Computed values

Formula & Symmetry & Case & Method & Remark & Result & experiment \\
\hline
cubic perovskite CaMoO3 & - & using the SrMoO3 cell parameters & PBE & - & electronic density of states near the Fermi level (within about 0.2 eV) 0.366 states/eV per atom & - \\
Ta2NbGe6 & C222, #21 & (010) biaxial strain, ε_∥ = +3%, ε_⊥ = 0 & PBEsol & - & electronic density of states near the Fermi level (within about 0.2 eV) 0.412 states/eV per atom; strain energy per atom 34.75 meV per atom; mean biaxial stress (tension positive) 11.11 GPa & - \\
nisbite (NiSb2) & - & - & LDA & - & electronic density of states near the Fermi level (within about 0.2 eV) 0.408 states/eV per atom & - \\
Mn2NiHgAl4 & Pmmm, #47 & using the Mn2NiZnAl4 cell parameters & LDA & - & electronic density of states near the Fermi level (within about 0.2 eV) 0.532 states/eV per atom; spin polarisation of the electronic states near the Fermi level -19.68 %; largest atomic spin magnetic moment 2.493 μB & - \\
MoRu3 & Imm2 & +1.5% uniaxial strain along [001] & PBE & - & electronic density of states near the Fermi level (within about 0.2 eV) 0.856 states/eV per atom; mean Fermi velocity ⟨v_F⟩ 4.893 10⁵ m/s & - \\
Ga2PSb & Cm & - & PBE & - & electronic density of states near the Fermi level (within about 0.2 eV) 0.343 states/eV per atom & - \\
ScTaGe2Te2 & P4mm, #99 & - & PBEsol & - & electronic density of states near the Fermi level (within about 0.2 eV) 0.273 states/eV per atom & - \\
NaAuCl2 & P4/mmm, #123 & - & WC & doubtful & electronic density of states near the Fermi level (within about 0.2 eV) 0.132 states/eV per atom & - \\
Si3C2 & Cm, #8 & [010] axis strained uniaxially by -1.6% & GFN1-xTB (tight binding) & - & electronic density of states near the Fermi level (within about 0.2 eV) 0.211 states/eV per atom; strain energy per atom 1.610 meV per atom; uniaxial stress (+ tensile, − compressive) -2.261 GPa & - \\
Sn & Pm-3m, #221 & - & PBE & - & electronic density of states near the Fermi level (within about 0.2 eV) 0.596 states/eV per atom; mean Fermi velocity ⟨v_F⟩ 13.02 10⁵ m/s; polycrystalline shear modulus in the Voigt-Reuss-Hill approximation 13.07 GPa; isotropic Young's modulus in the Voigt–Reuss–Hill (VRH) scheme 35.86 GPa; stiffness matrix element C11 105.1 GPa; stiffness matrix element C12 17.34 GPa & Sn (I41/amd): Young's modulus 55 GPa (298 K); Sn (tetragonal, I41/amd): shear modulus 18 GPa (298 K) \\
TaSeS & - & atomically thin sheet & PBE & - & electronic density of states near the Fermi level (within about 0.2 eV) 0.772 states/eV per atom & - \\
CuGaO2 & P4mm & - & LDA+U & - & electronic density of states near the Fermi level (within about 0.2 eV) 0.303 states/eV per atom; mean Fermi velocity ⟨v_F⟩ 5.638 10⁵ m/s & - \\
C54 TiSi2 & Fddd, #70 & at 12 GPa & LDA & - & electronic density of states near the Fermi level (within about 0.2 eV) 0.333 states/eV per atom & - \\
NbTiV2Si4 & Pmmm, #47 & +1% (010) biaxial strain & PBE & - & electronic density of states near the Fermi level (within about 0.2 eV) 0.697 states/eV per atom & - \\
TaN & P63/mmc, #194 & - & PBE & - & electronic density of states near the Fermi level (within about 0.2 eV) 0.260 states/eV per atom; mean Fermi velocity ⟨v_F⟩ 4.779 10⁵ m/s & - \\
Ba2CeMoS6 & P4/mmm, #123 & - & WC & doubtful & electronic density of states near the Fermi level (within about 0.2 eV) 0.446 states/eV per atom & - \\
PdNiSn2 & Pmn21 & - & PBEsol & - & electronic density of states near the Fermi level (within about 0.2 eV) 0.277 states/eV per atom & - \\
Ge5Si2C & P3m1, #156 & [11-20] axis strained uniaxially by -3% & GFN1-xTB (tight binding) & - & electronic density of states near the Fermi level (within about 0.2 eV) 0.133 states/eV per atom; strain energy per atom -6.447 meV per atom; uniaxial stress (+ tensile, − compressive) 0.638 GPa & - \\
ThMn2Si2 & I4/mmm, #139 & - & PBEsol & not the ground state & electronic density of states near the Fermi level (within about 0.2 eV) 0.643 states/eV per atom; spin polarisation of the electronic states near the Fermi level -15.58 %; largest atomic spin magnetic moment 1.682 μB & ordered moment 1.75 μB (tetragonal, for Mn) \\
anti-CdI2-type Ti2O & P-3m1 & - & RPBE & - & electronic density of states near the Fermi level (within about 0.2 eV) 0.363 states/eV per atom; mean Fermi velocity ⟨v_F⟩ 3.789 10⁵ m/s & - \\
Li2Fe2PAs & P4mm, #99 & - & PBE & - & electronic density of states near the Fermi level (within about 0.2 eV) 0.567 states/eV per atom & - \\
Ni2Ga3 & P-3m1 & - & revPBE & - & electronic density of states near the Fermi level (within about 0.2 eV) 0.308 states/eV per atom & - \\
rock-salt LaS & Fm-3m & - & rSCAN & - & electronic density of states near the Fermi level (within about 0.2 eV) 0.464 states/eV per atom; mean Fermi velocity ⟨v_F⟩ 8.628 10⁵ m/s & - \\
kagome FeSn & P6/mmm, #191 & - & LDA & not the ground state & electronic density of states near the Fermi level (within about 0.2 eV) 0.800 states/eV per atom; spin polarisation of the electronic states near the Fermi level -24.65 %; largest atomic spin magnetic moment 1.965 μB & ordered moment 1.85 μB (hexagonal kagome (CoSn type), for Fe, 100 K) \\
TiNb4CN4 & C2/m, #12 & - & r2SCAN+rVV10 & - & electronic density of states near the Fermi level (within about 0.2 eV) 0.395 states/eV per atom & - \\
Re2Cr & P-3m1, #164 & - & PBEsol & - & electronic density of states near the Fermi level (within about 0.2 eV) 1.031 states/eV per atom; mean Fermi velocity ⟨v_F⟩ 4.392 10⁵ m/s & - \\
Ti2AlN & P63/mmc & -1.6% biaxial strain in the (0001) plane & r2SCAN & - & electronic density of states near the Fermi level (within about 0.2 eV) 0.447 states/eV per atom & - \\
Nb2S3Se & - & atomically thin sheet, in-plane strain: +2.4%, biaxial & r2SCAN & - & electronic density of states near the Fermi level (within about 0.2 eV) 0.746 states/eV per atom; strain energy per atom 16.33 meV per atom; mean in-plane stress (σ_xx + σ_yy)/2 (negative in compression) 3.176 N/m & - \\
CrMnS4 & Cmmm & - & PBE & not the ground state & electronic density of states near the Fermi level (within about 0.2 eV) 0.654 states/eV per atom; spin polarisation of the electronic states near the Fermi level 58.69 %; largest atomic spin magnetic moment 2.757 μB & - \\
CaTl2C2 & P-3m1, #164 & - & rev-vdW-DF2 & doubtful & electronic density of states near the Fermi level (within about 0.2 eV) 0.032 states/eV per atom & - \\
ZrTiSi2 & Pmmm, #47 & - & PBE & doubtful: the k-mesh, or the interpolation on it, may be too coarse & electronic density of states near the Fermi level (within about 0.2 eV) 0.502 states/eV per atom; mean Fermi velocity ⟨v_F⟩ 4.693 10⁵ m/s & - \\
L10 VIr & P4/mmm, #123 & - & PBE & - & electronic density of states near the Fermi level (within about 0.2 eV) 1.107 states/eV per atom; mean Fermi velocity ⟨v_F⟩ 4.293 10⁵ m/s & - \\